{"compound": "selenium (Se)", "space_group": "P3221, #154", "method": "RS-DDH", "calculated direct gap Eg,dir [eV]": 2.401, "observed": "Se (β, P21/c): band gap = 1.74 eV"}
{"compound": "AlSe", "space_group": "Pnnm", "method": "HSE06", "calculated direct gap Eg,dir [eV]": 2.333}
{"compound": "V2S5", "space_group": "P21/m", "system": "+1% biaxial strain in the (001) plane", "method": "HSE06+D3(BJ)", "calculated direct gap Eg,dir [eV]": 0.572, "elastic strain energy [meV/atom]": 1.502, "average of the two in-plane principal stresses (tension taken as positive) [GPa]": 1.190}
{"compound": "ordered In0.25Ga0.75As", "space_group": "Pm, #6", "system": "using the InGa3P4 cell parameters", "method": "HSE06", "calculated direct gap Eg,dir [eV]": 1.367, "observed": "In0.25Ga0.75As (alloy, F-43m): band gap = 1.18 eV (film, strained on GaAs, optical measurement)"}
{"compound": "Li2BaS2", "space_group": "I4/mmm, #139", "method": "SCAN+rVV10", "calculated direct gap Eg,dir [eV]": 2.352}
{"compound": "ordered Cs1.5Rb0.5S", "space_group": "P-4m2, #115", "system": "at p = 0.5 GPa", "method": "LDA", "calculated direct gap Eg,dir [eV]": 1.734}
{"compound": "Ag3VS3Se", "space_group": "R3m, #160", "method": "r2SCANh+SOC", "calculated direct gap Eg,dir [eV]": 1.710}
{"compound": "ScInS3", "space_group": "R3c, #161", "system": "using the ScBiS3 cell parameters", "method": "TASK", "calculated direct gap Eg,dir [eV]": 2.283}
{"compound": "ordered Mg0.875Hg0.125O", "space_group": "R-3m, #166", "method": "HSE06", "calculated direct gap Eg,dir [eV]": 2.677}
{"compound": "AgCu2PS4", "space_group": "Pmn21", "method": "r2SCANh", "calculated direct gap Eg,dir [eV]": 2.415}
{"compound": "PtPbF6", "space_group": "R-3, #148", "method": "PBEsol", "calculated direct gap Eg,dir [eV]": 2.416}
{"compound": "Al2S2ClBr", "space_group": "Cm", "method": "HSE06+D3", "calculated direct gap Eg,dir [eV]": 4.491}
{"compound": "ordered Mg0.75Zn0.25S", "space_group": "R-3m, #166", "system": "using the Mg3ZnSe4 cell parameters", "method": "HSE06", "calculated direct gap Eg,dir [eV]": 2.828}
{"compound": "CaCd2ZnS4", "space_group": "R3m, #160", "system": "using the CaCd2ZnSe4 cell parameters", "method": "SCAN+rVV10", "calculated direct gap Eg,dir [eV]": 1.531}
{"compound": "indium monosulfide (InS)", "space_group": "I4/mmm, #139", "method": "HSE06", "calculated direct gap Eg,dir [eV]": 0.985, "observed": "InS (β, orthorhombic): smallest direct gap = 2.58 eV"}
{"compound": "stannite Cu2HgGeS4", "space_group": "I-42m", "system": "+0.5% biaxial strain in the (110) plane", "method": "r2SCAN+SOC", "calculated direct gap Eg,dir [eV]": 0.290, "observed": "unstrained Cu2HgGeS4 (high-temperature orthorhombic, Pmn21): band gap = 1.6 eV"}
{"compound": "CaTiN2", "space_group": "Pmmn", "method": "DD-RSH-CAM", "calculated direct gap Eg,dir [eV]": 2.026}
{"compound": "RbGaH4", "space_group": "F-43m, #216", "method": "PBE0", "calculated direct gap Eg,dir [eV]": 6.834}
{"compound": "CsRb2BiF6", "space_group": "R3", "method": "HISS+SOC", "calculated direct gap Eg,dir [eV]": 6.280}
{"compound": "ordered Ga0.625Al0.375P", "space_group": "P3m1, #156", "method": "EV93", "calculated direct gap Eg,dir [eV]": 1.989}
{"compound": "silver aluminum selenide (AgAlSe2)", "space_group": "R-3m, #166", "method": "HSE06", "calculated direct gap Eg,dir [eV]": 2.244, "observed": "AgAlSe2 (chalcopyrite, I-42d): band gap = 2.55 eV"}
{"compound": "MoZrSnSe6", "space_group": "R3, #146", "method": "HISS+SOC", "remark": "doubtful: the gap is so narrow that the bands may be crossed or inverted", "calculated direct gap Eg,dir [eV]": 0.137}
{"compound": "magnesium pyrovanadate (Mg2V2O7)", "space_group": "C2/m, #12", "system": "biaxially strained by -0.5% in the (100) plane", "method": "revM11", "calculated direct gap Eg,dir [eV]": 9.863}
{"compound": "In3GaP4", "space_group": "P-4m2", "method": "GW (G0W0@HSE06)", "calculated direct gap Eg,dir [eV]": 1.721, "observed": "In0.75Ga0.25P (P63mc): band gap = 1.6 eV (nanostructure, 10 K, photoluminescence assigned to band-to-band emission)"}